Crystal & Space group & Case & Functional & Remark & Volume [Å³/atom] & measured \\
\hline
MgZn$_5$Se$_6$ & P$\bar{6}$2m & - & PET-OMat-S (machine-learned potential) & - & 23.7 & - \\
UAu$_4$Al & F$\bar{4}$3m & - & MACE-MPA-0 (machine-learned potential) & - & 20.3 & - \\
GeSi$_4$C & Imm2 & uniaxial strain ε = +1.6% along [010] & GFN1-xTB (tight binding) & - & 18.7 & - \\
Ti$_3$Al$_7$ & C2/m & - & MACE-MPA-0 (machine-learned potential) & - & 15.7 & - \\
RhAuCd$_2$In$_2$ & P4/mmm & - & HSE12s & - & 22.4 & - \\
C$_{52}$H$_{32}$N$_6$ & P$\bar{1}$ & under 0.5 GPa & r2SCAN+D3(BJ) & doubtful: the cell isn't fully relaxed & 9.7 & C52H32N6 (P-1) at ambient pressure: volume 10.63 Å³/atom (295 K, diffraction) \\
IrPtRh$_4$Ni$_2$Al$_8$ & Imm2 & uniaxial strain ε = -1.5% along [001] & MACE-MPA-0 (machine-learned potential) & - & 13.3 & - \\
NiVO$_4$ & P2/c & - & SevenNet-0 (machine-learned potential) & - & 10.3 & - \\
Sc3O & P63/mcm & - & DFT-r2SCAN & - & 18.3 & - \\
L12 yttrium trialuminide & - & - & DFT-PBEsol & - & 18.8 & - \\
Mo$_3$InO$_9$ & P6mm & - & DFT-PBEsol & - & 14.1 & - \\
Ta2VFe3 & R-3m & spins parallel & DFT-r2SCAN & doubtful & 13.8 & - \\
Sr$_2$RhCdN & P4/mmm & - & MS0 & - & 23.1 & - \\
Rb$_3$SF & Pm$\bar{3}$m & - & DFT-PBEsol & - & 29.2 & - \\
Sc3Pd2Al4 & P-6 & - & PET-OMAD-S (machine-learned potential) & - & 17.6 & - \\
Y$_6$CuAuAl$_4$ & I4/mmm & - & DFT-PBEsol & - & 22.4 & - \\